{"compound": "Sn₅Si₁₁", "space_group": "No. 6", "method": "MS2", "remark": "doubtful: it includes the strain energy of another functional's geometry", "formation enthalpy [eV per atom]": 0.2}
{"compound": "ZnNiPCl", "space_group": "No. 119", "method": "MACE-MPA-0 (machine-learned potential)", "lowest q = 0 optical phonon frequency ν_opt (minus sign if imaginary) [cm-1]": 29.64}
{"compound": "HfPdAl", "space_group": "F-43m", "system": "on the lattice of HfAuAl", "method": "DFT-PBEsol", "mean nearest-neighbour (NN) spacing [Å]": 2.690, "average Pd-site bond length (8 nearest neighbors) [Å]": 2.690}
{"compound": "Sc3InN4", "space_group": "Cmmm", "system": "+2% uniaxial strain along [001]", "method": "revPBE", "conduction-band effective mass [m_e]": 0.33}
{"compound": "Li₂H₂OSe", "space_group": "No. 6", "method": "PBE0@PBE", "calculated minimum direct energy gap [eV]": 4.430}
{"compound": "TiGe₃O₈", "space_group": "No. 71", "method": "DFT-PBEsol", "remark": "doubtful", "conduction-band effective mass [m_e]": 1.18}
{"compound": "Al₃P₂As", "space_group": "No. 156", "method": "PET-OMat-S (machine-learned potential)", "lowest q = 0 optical phonon frequency ν_opt (minus sign if imaginary) [cm-1]": 75.18}
{"compound": "CdHgS2", "space_group": "P3m1", "method": "DFT-PBEsol", "density [g cm⁻³]": 6.253, "mean nearest-neighbour (NN) spacing [Å]": 2.530, "lattice parameter a [Å]": 4.143, "length of lattice vector c [Å]": 6.738, "average S-site bond length (4 nearest neighbors) [Å]": 2.534}
{"compound": "Se", "space_group": "P3121", "system": "+1.5% biaxial strain in the (0001) plane", "method": "PBE+D3(BJ)", "mean atomic volume [Å3/atom]": 25, "observed": "unstrained Se (P3121): volume 26.10 Å³/atom (diffraction)"}
{"compound": "SnWO₅", "space_group": "No. 107", "method": "RPBE", "calculated E_gap [eV]": 2.3}
{"compound": "cubic CdS", "space_group": "No. 216", "system": "+3% uniaxial strain along [001]", "method": "DFT-PBEsol", "density [g cm⁻³]": 4.816, "mean nearest-neighbour (NN) spacing [Å]": 2.530, "shortest center-to-vertex distance in the Cd coordination polyhedron [Å]": 2.530, "distance from Cd to its farthest first-shell neighbor [Å]": 2.530, "⟨ε⊥⟩ [%]": -1.265, "observed": "unstrained CdS (cubic, F-43m): density 4.82 g/cm³"}
{"compound": "ZrNbC2", "space_group": "Pmmn", "method": "DFT-PBE", "remark": "doubtful: it includes the strain energy of another functional's geometry", "formation enthalpy [eV per atom]": -0.8}
{"compound": "CeIr₅", "space_group": "No. 191", "method": "MACE-MPA-0 (machine-learned potential)", "mean atomic volume [Å3/atom]": 18, "observed": "volume 17.43 Å³/atom (diffraction)"}
{"compound": "PtNiAl₂", "space_group": "No. 31", "system": "-3% biaxial strain in the (100) plane", "method": "AM05", "electronic density of states near the Fermi level (within about 0.2 eV) [states/eV per atom]": 0.329}
{"compound": "MgSi2", "space_group": "P-3m1", "method": "DFT-PBE", "lowest q = 0 optical phonon frequency ν_opt (minus sign if imaginary) [cm-1]": 115.6}
{"compound": "WSSe", "space_group": "No. 156", "method": "PBE0@PBE", "calculated minimum direct energy gap [eV]": 2.176, "observed": "WSSe (alloy, P63/mmc): optical gap 1.77 eV (1 layer, micro-photoluminescence peak)"}
{"compound": "Y2InGaO6", "space_group": "P-6m2", "system": "at 16 GPa", "method": "MACE-MPA-0 (machine-learned potential)", "mean atomic volume [Å3/atom]": 13}
{"compound": "BaSrZr₂O₆", "space_group": "No. 123", "system": "+1% biaxial strain in the (001) plane", "method": "DFT-r2SCAN", "remark": "doubtful", "hole effective mass mh* harmonically averaged over directions [m_e]": 1.291}
{"compound": "ZnTiTeO₆", "space_group": "No. 8", "method": "DFT-PBEsol", "remark": "doubtful: it includes the strain energy of another functional's geometry", "formation enthalpy [eV per atom]": -1.7}
{"compound": "Mg₂CdSn₅Se₈", "space_group": "No. 6", "method": "DFT (LDA)", "conduction-band effective mass [m_e]": 0.26}
{"compound": "NaLiS2", "space_group": "P63/mmc", "method": "DFT-PBEsol", "remark": "without LO-TO splitting", "ω_max(Γ) [cm-1]": 479}
{"compound": "Co2PI", "space_group": "P-6m2", "system": "on the lattice of Mn2PI", "method": "DFT-PBE", "electronic density of states near the Fermi level (within about 0.2 eV) [states/eV per atom]": 1.500, "mean carrier speed at the Fermi energy [10⁵ m/s]": 1.727, "largest atomic spin magnetic moment [μ_B]": 1.174}
{"compound": "PdNb₂S₃Se₃", "system": "nanosheet, +1.2% biaxial strain in its plane", "method": "DFT-PBEsol", "electronic density of states near the Fermi level (within about 0.2 eV) [states/eV per atom]": 0.177, "ΔE vs. the undeformed cell [meV per atom]": 2.432, "average in-plane stress (tensile positive) [N/m]": 1.146}
{"compound": "KInS₂", "space_group": "No. 166", "system": "+1.5% biaxial strain in the (0001) plane", "method": "DFT-PBEsol", "lowest q = 0 optical phonon frequency ν_opt (minus sign if imaginary) [cm-1]": 94.97, "mean high-frequency relative permittivity": 5.657, "mean long-wavelength refractive index": 2.378, "Δn (ne − no)": -0.379}
{"compound": "CSi2N4", "space_group": "P21/m", "system": "-1% uniaxial strain along [010]", "method": "MACE-MPA-0 (machine-learned potential)", "ΔE vs. the undeformed cell [meV per atom]": 1.151, "uniaxial normal stress (compression negative) [GPa]": -3.998}
{"compound": "Hf₂SnSiO₈", "space_group": "No. 119", "system": "-1.2% uniaxial strain along [110]", "method": "DFT-PBE", "conduction-band effective mass [m_e]": 0.54}
{"compound": "Co₄HfTaSi₄", "space_group": "No. 65", "method": "DFT-PBE", "mean atomic volume [Å3/atom]": 13}
{"compound": "PdNi₃GeSi₃", "space_group": "No. 6", "method": "DFT-PBEsol", "mean atomic volume [Å3/atom]": 13}
{"compound": "14H-SiC", "system": "+3% biaxial strain in the (10-10) plane, other dimensions held", "method": "MACE-MPA-0 (machine-learned potential)", "ΔE vs. the undeformed cell [meV per atom]": 31.12, "mean in-plane normal stress in the tension-positive convention [GPa]": 14.82}
{"compound": "Ga₂PBr", "space_group": "No. 156", "method": "MS2", "electronic density of states near the Fermi level (within about 0.4 eV) [states/eV per atom]": 0.135}
{"compound": "Zn₂Hg₂S₂TeSe", "space_group": "No. 6", "system": "-1% biaxial strain in the (001) plane", "method": "DFT-PBE", "mean atomic volume [Å3/atom]": 26}
{"compound": "Tb₂Ni₅Pb", "space_group": "No. 63", "method": "DFT-PBE", "formation enthalpy [eV per atom]": -0.2}